First-principles data

orthorhombic NbGe2 in No. 70 was studied in hybrid DFT (HSE06), where its cell volume per atom equals 16.1 Å3/atom.
Within hybrid DFT (HSE06), Si4CGe3 in P3m1 is found to have a cell volume per atom of 18.4 Å3/atom.
Within DFT (r2SCAN), monoclinic ZnCdSe2 in No. 8 (at 1 GPa) is found to have a cell volume per atom of 25.2 Å3/atom.
orthorhombic VRuPtPd in No. 47 was studied in hybrid DFT (HSE06), where its cell volume per atom equals 13.8 Å3/atom.
tetragonal Sc3Rh2Ag in No. 123 was studied in DFT (r2SCAN), where its cell volume per atom equals 17.7 Å3/atom.
tetragonal KLi2VO4 in No. 121 was studied in MS2, where its cell volume per atom equals 12.4 Å3/atom.
tetragonal LiBiOSe in No. 129 (-0.75% biaxial strain in the (001) plane) was studied in SevenNet-l3i5+D3(BJ) (machine-learned potential), where its cell volume per atom equals 17.3 Å3/atom.
Within SevenNet-l3i5 (machine-learned potential), triclinic WTiZrSnS8 in No. 2 is found to have a cell volume per atom of 22.2 Å3/atom.
tetragonal Cu2CdSnTe4 in No. 121 (+0.8% uniaxial strain along [001]) was studied in MACE-MPA-0 (machine-learned potential), where its cell volume per atom equals 31.3 Å3/atom.
Ca3Mg3Ag2Au4 in Cm was studied in PET-OMat-S (machine-learned potential), where its cell volume per atom equals 22.5 Å3/atom.
Within r²SCAN+D3(BJ)-ATM, orthorhombic MgCuAl in No. 74 (at 20 GPa) is found to have a cell volume per atom of 13.2 Å3/atom.
Within DFT (PBEsol), rhombohedral MoPd3 in No. 166 is found to have a cell volume per atom of 14.7 Å3/atom.
monoclinic MgCd2STe2 in No. 5 was studied in DFT (PBEsol), where its cell volume per atom equals 27.0 Å3/atom.
hexagonal CaRh3GaGe in No. 187 was studied in hybrid DFT (HSE06), where its cell volume per atom equals 17.1 Å3/atom.
Within DFT (PBEsol), trigonal Pb3S2Te in No. 164 is found to have a cell volume per atom of 28.1 Å3/atom.
Within DFT (r2SCAN), monoclinic LaSeS in No. 8 is found to have a cell volume per atom of 28.3 Å3/atom.
ZnHgSe2 in Cm was studied in DFT (LDA), where its cell volume per atom equals 24.8 Å3/atom.
triclinic Lu3AuO6 in No. 2 was studied in DFT (r2SCAN), where its cell volume per atom equals 12.9 Å3/atom.
Within DFT (PBEsol), orthorhombic MgCd2O3 in No. 71 is found to have a cell volume per atom of 11.9 Å3/atom.
Within DFT (r2SCAN), Rb2HgBi in Cmcm is found to have a cell volume per atom of 42.2 Å3/atom.
Within PET-OMAD-S (machine-learned potential), cubic Li2PtGa in No. 216 is found to have a cell volume per atom of 13.4 Å3/atom. When it is measured, the volume is 13.97 Å³/atom (diffraction).
Within vdW-DF3-opt2, tetragonal Ta2Co in No. 140 is found to have a cell volume per atom of 15.2 Å3/atom. When it is measured, the volume is 15.49 Å³/atom (diffraction).
tetragonal Ga3AsN2 in No. 119 was studied in BEEF-vdW, where its cell volume per atom equals 15.3 Å3/atom.
Within DFT (LDA), monoclinic Sc2SnSe2S2 in No. 8 is found to have a cell volume per atom of 23.4 Å3/atom.
Within OFR2, rhombohedral W2NiAl3 in No. 166 (-4.5% uniaxial strain along [0001]) is found to have a cell volume per atom of 13.2 Å3/atom.
Within r²SCAN+SOC, Ta2NbRh in P4/mmm is found to have a cell volume per atom of 16.7 Å3/atom.
Within DFT (PBEsol), orthorhombic tridymite (SiO2) in C2221 (+0.5% biaxial strain in the (001) plane) is found to have a cell volume per atom of 15.4 Å3/atom. When unstrained SiO2 (C2221) is measured, the volume is 15.08 Å³/atom (diffraction).
Within LAK, CsLaHgBr6 in P312 (at 1 GPa) is found to have a cell volume per atom of 39.4 Å3/atom.
Within DFT (r2SCAN), Pb3Ge11 in R3m is found to have a cell volume per atom of 26.6 Å3/atom.
Within PET-OMat-S (machine-learned potential), rhombohedral Lu3N2 in No. 166 is found to have a cell volume per atom of 16.8 Å3/atom.
trigonal In3Al3NP5 in No. 156 (at 4.5 GPa) was studied in DFT (PBEsol), where its cell volume per atom equals 20.1 Å3/atom.
Within WC, KGaSi in P63/mmc is found to have a cell volume per atom of 26.8 Å3/atom.